| Compound | Symmetry | System | Theory | Result | observed |
|---|---|---|---|---|---|
| orthorhombic Ca2Ir2Ga | Immm | - | DFT (r2SCAN) | lattice parameter a 4.027 angstrom; b-axis length 5.673 angstrom; c-axis lattice parameter 8.958 angstrom; theoretical density 8.671 g/cc; average nearest-neighbour interatomic distance 2.728 angstrom; separation of the closest pair of atoms 2.542 angstrom | - |
| monoclinic Ca2PtAu | P21/m | - | DFT (r2SCAN) | lattice parameter a 5.797 angstrom; b-axis length 4.432 angstrom; c-axis lattice parameter 7.936 angstrom; theoretical density 8.207 g/cc; average nearest-neighbour interatomic distance 2.917 angstrom; β (conventional cell) 110.4 ° | - |
| orthorhombic Ca3Pd | Pnma | - | DFT (r2SCAN) | lattice parameter a 7.711 angstrom; b-axis length 9.797 angstrom; c-axis lattice parameter 6.670 angstrom; theoretical density 2.988 g/cc; average nearest-neighbour interatomic distance 2.934 angstrom; separation of the closest pair of atoms 2.884 angstrom | a = 7.699, b = 9.937, c = 6.691 Å (cell quoted from ICSD 619504, on the paper's own axes) |
| tetragonal Ga5AlSn | P4/mmm | - | DFT (r2SCAN) | lattice parameter a 4.066 angstrom; c-axis lattice parameter 8.324 angstrom | - |
| cubic Ra2ZrSnO6 | Fm-3m | - | DFT (r2SCAN) | lattice parameter a 8.420 angstrom | - |
| tetragonal Yb5Sn3 | I4/mcm | - | DFT (r2SCAN) | lattice parameter a 7.988 angstrom; c-axis lattice parameter 14.81 angstrom | - |
| cubic inverse perovskite Ca3GeO | - | - | DFT (r2SCAN) | lattice parameter a 4.705 angstrom | a = 4.728 Å (diffraction) |
| tetragonal Nb3In | P4/mmm | - | DFT (r2SCAN) | lattice parameter a 3.435 angstrom; c-axis lattice parameter 6.391 angstrom; theoretical density 8.668 g/cc; average nearest-neighbour interatomic distance 2.872 angstrom; average distance d_avg from Nb to the 9 nearest atoms 2.899 angstrom | - |
| AgAl | - | slab cut parallel to the (100) plane, film thickness ~9 Å, {110}-oriented with respect to the parent cubic axes | DFT-PBEsol | lattice parameter a 2.853 angstrom; b-axis length 16.05 angstrom; average nearest-neighbour interatomic distance 2.734 angstrom; vertical distance between the top and bottom atoms 7.009 angstrom | - |
| tetragonal Hf3Si2 | P4/mbm | Si-site Sn (SnSi), 1 out of 12 | DFT (r2SCAN) | lattice parameter a 7.055 angstrom; c-axis lattice parameter 3.672 angstrom; average distance from the dopant site to its 9 nearest neighbors 2.837 angstrom; ΔV_atom/V_atom 1.878 % | - |
| Ga4NAs3 | Amm2 | - | DFT (r2SCAN) | lattice parameter a 3.814 angstrom; b-axis length 7.641 angstrom; c-axis lattice parameter 10.77 angstrom | - |
| monoclinic Sr2ZnTeO6 | C2/m | O-site Cl (ClO) (5-fold site), 1 out of 24 | DFT (r2SCAN) | lattice parameter a 9.985 angstrom; b-axis length 5.633 angstrom; c-axis lattice parameter 5.687 angstrom; average distance from the dopant site to its 2 nearest neighbors 2.401 angstrom; ΔV_atom/V_atom 4.922 % | - |
| ScSb5Se6Te3 | - | Te-site P (PTe) (site 3 of 3) in a sheet, 1 out of 9 | DFT (r2SCAN) | lattice parameter a 4.055 angstrom; b-axis length 21.28 angstrom; vertical distance between the top and bottom atoms 7.065 angstrom; average distance from the dopant site to its 3 nearest neighbors 2.597 angstrom; change in the in-plane area per atom -1.126 % | - |
| PtAgCu2Al6 | Cm | - | DFT-PBEsol | lattice parameter a 7.279 angstrom; b-axis length 4.222 angstrom; c-axis lattice parameter 10.18 angstrom; theoretical density 6.284 g/cc; average nearest-neighbour interatomic distance 2.476 angstrom; average distance d_avg from Ag to the 11 nearest atoms 2.749 angstrom | - |
| Sr6Zn5Al | P2/m | - | DFT (r2SCAN) | lattice parameter a 5.483 angstrom; b-axis length 7.872 angstrom; c-axis lattice parameter 8.675 angstrom | - |
| Au2C3S3 | P-1 | - | DFT-PBEsol | lattice parameter a 4.345 angstrom; b-axis length 8.365 angstrom; c-axis lattice parameter 8.937 angstrom; theoretical density 6.290 g/cc; average nearest-neighbour interatomic distance 1.778 angstrom; mean nearest-neighbour distance of S 1.768 angstrom | - |
| tetragonal CoPtO4 | I41md | Co-site Al (AlCo), 1 out of 4 | DFT (r2SCAN) | lattice parameter a 6.244 angstrom; c-axis lattice parameter 5.998 angstrom; average distance from the dopant site to its 6 nearest neighbors 1.889 angstrom; ΔV_atom/V_atom 0.356 % | - |
| monoclinic Ti4Ga2AlGe5 | C2 | - | DFT (r2SCAN) | lattice parameter a 5.235 angstrom; b-axis length 5.235 angstrom; c-axis lattice parameter 14.18 angstrom | - |
| tetragonal Sr2RuGaN | P4/mmm | - | DFT (r2SCAN) | lattice parameter a 5.374 angstrom; c-axis lattice parameter 3.804 angstrom | - |
| enargite-type Cu3SbS4 | - | S-site As (AsS) (site 2 of 3), 1 out of 16 | DFT (r2SCAN) | lattice parameter a 7.550 angstrom; b-axis length 6.556 angstrom; c-axis lattice parameter 6.299 angstrom; average distance from the dopant site to its 4 nearest neighbors 2.392 angstrom; ΔV_atom/V_atom 0.703 % | - |
| tetragonal BaPtGe3 | I4mm | Ge-site Ga (GaGe) (5-fold site), 1 out of 15 | DFT (r2SCAN) | lattice parameter a 4.588 angstrom; c-axis lattice parameter 10.30 angstrom; average distance from the dopant site to its 5 nearest neighbors 2.714 angstrom; ΔV_atom/V_atom 0.035 % | - |
| tetragonal YScN2 | I41/amd | - | hybrid DFT (HSE06) | lattice parameter a 4.716 angstrom; c-axis lattice parameter 9.331 angstrom; theoretical density 5.182 g/cc; average nearest-neighbour interatomic distance 2.277 angstrom; separation of the closest pair of atoms 2.250 angstrom | - |
| triclinic MgV4O10 | P-1 | - | DFT (r2SCAN) | lattice parameter a 4.943 angstrom; b-axis length 5.260 angstrom; c-axis lattice parameter 7.758 angstrom | - |
| hexagonal TiMo2GaC2 | P63/mmc | - | DFT (r2SCAN) | lattice parameter a 2.995 angstrom; c-axis lattice parameter 18.57 angstrom | - |
| monoclinic ZrSSe | Pm | Zr-site Nb (NbZr) (next to 4 S and 2 Se), 1 out of 8 | r2SCAN+D3(BJ) | lattice parameter a 6.402 angstrom; b-axis length 3.699 angstrom; c-axis lattice parameter 12.03 angstrom; average distance from the dopant site to its 6 nearest neighbors 2.552 angstrom; ΔV_atom/V_atom -1.885 % | - |
| MoSTe | - | Mo-site W (WMo) (8-fold site) in a sheet, 1 out of 12 | DFT (r2SCAN) | lattice parameter a 3.371 angstrom; b-axis length 5.801 angstrom; vertical distance between the top and bottom atoms 3.673 angstrom; average distance from the dopant site to its 2 nearest neighbors 2.391 angstrom; change in the in-plane area per atom 0.046 % | - |
| Ag2CuSnSe4 | I-4 | - | DFT (r2SCAN) | lattice parameter a 5.959 angstrom; c-axis lattice parameter 11.48 angstrom | - |
| SrW2O6 | C2/m | - | hybrid DFT (HSE06) | lattice parameter a 5.075 angstrom; b-axis length 8.805 angstrom; c-axis lattice parameter 5.649 angstrom; theoretical density 7.273 g/cc; average nearest-neighbour interatomic distance 1.959 angstrom; β (conventional cell) 94.15 ° | - |
| monoclinic TiNb2WC2 | Pm | C-site O (OC) (next to 5 Nb and 1 Ti), 1 out of 8 | DFT (r2SCAN) | lattice parameter a 4.859 angstrom; b-axis length 3.062 angstrom; c-axis lattice parameter 10.66 angstrom; average distance from the dopant site to its 6 nearest neighbors 2.185 angstrom; ΔV_atom/V_atom -0.689 % | - |
| CdHgZn2Te4 | R3m | B substituting for Zn (site 2 of 2), 1 in 8 | DFT (r2SCAN) | lattice parameter a 4.457 angstrom; c-axis lattice parameter 43.86 angstrom; average distance from the dopant site to its 4 nearest neighbors 2.433 angstrom; ΔV_atom/V_atom -1.463 % | - |
| NaCl-type InSe | - | In-site Lu (LuIn), 1 out of 16 | DFT (r2SCAN) | lattice parameter a 5.886 angstrom; average distance from the dopant site to its 6 nearest neighbors 2.824 angstrom; ΔV_atom/V_atom 1.087 % | - |
| orthorhombic AlBNP | Pmc21 | - | DFT (r2SCAN) | lattice parameter a 3.228 angstrom; b-axis length 5.721 angstrom; c-axis lattice parameter 5.015 angstrom | - |